formula & space group & system & theory & remark & result & experiment \\
\hline
In$_3$B$_4$N$_6$As & R3m, no. 160 & - & HSE06 & - & calculated band gap 0.00 eV & - \\
Ga$_7$N$_3$As$_4$ & R3m, no. 160 & - & r2SCAN & - & density of states within about 0.4 eV of the Fermi level 0.057 states/eV per atom & - \\
arsenic dioxide & Pmna, no. 53 & - & r2SCAN+D3(BJ) & - & density of states within about 0.4 eV of the Fermi level 0.023 states/eV per atom & - \\
AlNi$_7$Gd$_2$P$_3$ & I$\bar{4}$m2, no. 119 & - & PBE+U & - & volume 14.0 Å³ per atom & - \\
Al$_8$Fe$_4$Zr & I4/mmm, no. 139 & at 5 gigapascals & HSE06 & - & net magnetic moment 0.64 μB per atom & - \\
SnNi$_2$La$_2$SiAs$_2$ & P4mm, no. 99 & biaxially strained by -1% in the (001) plane & r2SCAN+SOC & - & density of states within about 0.2 eV of the Fermi level 0.553 states/eV per atom & - \\
BiSb3SeTe5 & - & sheet & PBEsol & - & mean electron effective mass 0.09 electron masses & - \\
GaCoB$_2$O$_6$ & R$\bar{3}$, no. 148 & ferromagnetically ordered & PBEsol & - & volume 8.7 Å³ per atom & - \\
hexagonal Mn$_3$Ge & - & [0001] axis strained uniaxially by +0.75% & MS-PBEl & - & density of states within about 0.2 eV of the Fermi level 0.651 states/eV per atom; spin polarisation near the Fermi level -15.82 %; largest spin moment on one atom 3.291 μB & unstrained Mn3Ge (D0_19, P63/mmc): ordered moment 2.4 μB (for Mn, 77 K, composition Mn3.4Ge) \\
W$_8$V & I4/mmm, no. 139 & - & r2SCAN & - & lattice constant a 9.458 Å; lattice constant c 3.153 Å; density 17.92 g/cm³; mean distance to the nearest neighbour 2.719 Å; shortest distance from V to its first shell of neighbours 2.715 Å; longest distance from V to its first shell of neighbours 2.715 Å & - \\
wurtzite beryllium monoxide & - & -3.6% axial strain along [1$\bar{1}$00] at fixed cross-section & Tersoff (force field) & - & energy relative to the unstrained cell 14.40 meV/atom; uniaxial stress, positive in tension -17.82 GPa & - \\
Pb$_2$NiCoZr$_2$ & P$\bar{4}$m2, no. 115 & - & PBEsol & - & elastic constant C13 75.67 GPa; elastic constant C33 222.4 GPa; elastic constant C44 38.61 GPa; largest spin moment on one atom 0.496 μB; Poisson's ratio (Hill average) 0.323; longitudinal speed of sound in a polycrystal 4.335 km/s & - \\
15R-zinc monosulfide & R3m, no. 160 & - & PBEsol & - & formation energy -0.83 eV per atom & ZnS (cubic, F-43m): formation enthalpy -205.2 kJ/mol (298 K) \\
manganese aluminum & Pm$\bar{3}$m, no. 221 & biaxially strained by +0.8% in the (001) plane & PBEsol & - & density 5.502 g/cm³; mean distance to the nearest neighbour 2.523 Å; shortest distance from Al to its first shell of neighbours 2.523 Å; longest distance from Al to its first shell of neighbours 2.523 Å; strain normal to the (001) plane -1.707 % & unstrained MnAl (τ (L1_0), P4/mmm): density 5.2 g/cm³ \\
Fe$_3$W$_2$As & P6$_3$/mmc, no. 194 & keeping the W$_2$Fe$_3$P lattice & LDA & - & density of states within about 0.4 eV of the Fermi level 1.312 states/eV per atom; spin polarisation near the Fermi level -14.67 %; largest spin moment on one atom 0.389 μB & - \\
AlPtMn & P6$_3$/mmc, no. 194 & - & LDA & doubtful: it includes the strain energy of another functional's geometry & formation energy -0.42 eV per atom & - \\
SnPtS2Se2 & Pm & - & rev-vdW-DF2 & - & volume 22.6 Å³ per atom & - \\
Sn$_3$Si$_5$C$_8$ & P3m1, no. 156 & at 1.5 gigapascals & r2SCAN+rVV10 & - & lattice constant a 2.986 Å; lattice constant c 26.73 Å; density 4.766 g/cm³; mean distance to the nearest neighbour 1.882 Å; shortest distance from Si to its first shell of neighbours 1.810 Å; longest distance from Si to its first shell of neighbours 1.901 Å & - \\
Ni$_3$Ta & Pm$\bar{3}$m, no. 221 & - & PBEsol & - & formation energy -0.21 eV per atom & - \\
Si$_3$C$_4$ & C2/m, no. 12 & strained +3% in shear between [100] and [010] & GLLB-SC & - & calculated band gap 1.15 eV & - \\
In$_2$Al$_3$CuSe$_8$ & P$\bar{4}$, no. 81 & - & PBEsol & - & formation energy -0.64 eV per atom & - \\
C$_{10}$H$_8$I$_2$N$_2$Pt & C2/c, no. 15 & at 0.5 gigapascals & HSE06+D3 & doubtful & mean electron effective mass 2.46 electron masses & - \\
ZnAuPtNi & P4/mmm, no. 123 & NSP calculation & AM05 & - & calculated band gap 0.00 eV & - \\
W$_7$Ta & I4/mmm, no. 139 & - & HSE06 & - & calculated band gap 0.00 eV & - \\
GaAl3N4 & P-43m & - & HSE06@PBE & - & calculated band gap 4.68 eV & Al0.75Ga0.25N (alloy, wurtzite, P63mc): band gap 5.25 eV (film, 300 K, deep-UV photoluminescence) \\
ZrHf$_2$GeO$_8$ & Cmmm, no. 65 & - & r2SCAN & - & formation energy -3.29 eV per atom & - \\
NiCaCl$_4$ & I4/mcm, no. 140 & - & AM05 & - & formation energy -1.41 eV per atom & - \\
ZnSr$_2$H$_6$ & I4/mmm, no. 139 & - & PET-MAD-S 1.6 (machine-learned potential) & - & bulk modulus 41 GPa & - \\
VZr$_2$S$_2$Se$_4$ & P3m1, no. 156 & - & HSE03 & - & largest spin moment on one atom 1.831 μB & - \\
Al$_2$CS & P$\bar{4}$m2, no. 115 & - & HISS & - & calculated band gap 1.62 eV & - \\
In$_3$As$_2$Sb & Immm, no. 71 & +3% biaxial strain in (001), no Poisson relaxation & TASK & - & density of states within about 0.2 eV of the Fermi level 0.538 states/eV per atom & - \\
C$_{10}$H$_{24}$Cu$_2$N$_4$O$_8$ & P$\bar{1}$, no. 2 & at 4 gigapascals & rVV10 & not the ground state & calculated smallest direct gap 0.704 eV & - \\